Crystal & Space group & Case & Method & Mean atomic volume [A^3/atom] & lab value \\
\hline
monoclinic Sr$_3$RuO$_6$ (strontium ruthenium oxide) & C2/m & - & GGA-PBEsol & 14.4 & - \\
orthorhombic Ge2 S3 & Pnma & - & rev-vdW-DF2 & 20.4 & - \\
cubic Bi1 Na1 O6 Sr1 Zr1 & F$\bar{4}$3m & - & AM05 & 14.1 & - \\
orthorhombic Ag2 Ge1 O4 Pb1 & I222 & 16 GPa & SCAN & 13.0 & - \\
cubic Nb-Ru compound Nb$_3$Ru & Pm$\bar{3}$n & - & r2SCAN meta-GGA & 17.0 & - \\
KGaBiH & P3m1 & - & PET-OMat-S (machine-learned potential) & 27.3 & - \\
rhombohedral Sc-Au-Cd compound Sc$_2$Au$_2$Cd$_3$ & R$\bar{3}$m & under biaxial strain of -2.4% in the (0001) plane & PET-MAD-S 1.6 (machine-learned potential) & 20.0 & - \\
tetragonal LaIrPdSb$_2$ (lanthanum iridium palladium antimonide) & P4/nmm & under uniaxial strain of -4.5% in the [001] direction & GGA-PBEsol & 21.7 & - \\
double perovskite barium iron molybdenum oxide & - & - & GGA-PBEsol & 12.9 & volume 13.13 Å³/atom (diffraction) \\
orthorhombic Co-Ni compound CoNi & Pnma & - & PET-OMat-S (machine-learned potential) & 10.8 & - \\
BaPb3 & R-3m & +1.6% biaxial strain in the (0001) plane & PET-OMat-S (machine-learned potential) & 35.5 & - \\
hexagonal In1 N2 S1 Ti4 & P$\bar{6}$m2 & under biaxial strain of +2.4% in the (11$\bar{2}$0) plane & HSE06 hybrid DFT & 13.5 & - \\
orthorhombic Nb-Pd compound NbPd$_2$ & Immm & under uniaxial strain of +1% in the [100] direction & r2SCAN meta-GGA & 15.6 & - \\
orthorhombic As7 Lu2 Sb1 Sc6 & Imm2 & under uniaxial strain of -2% in the [010] direction & r2SCAN meta-GGA & 21.5 & - \\
hexagonal MnNbGaC (manganese niobium gallium carbide) & P$\bar{6}$m2 & - & PET-OMat-S (machine-learned potential) & 13.0 & - \\
YCu2Sn2 & P4/nmm & +2% biaxial strain in the (001) plane & HSE12s & 20.9 & - \\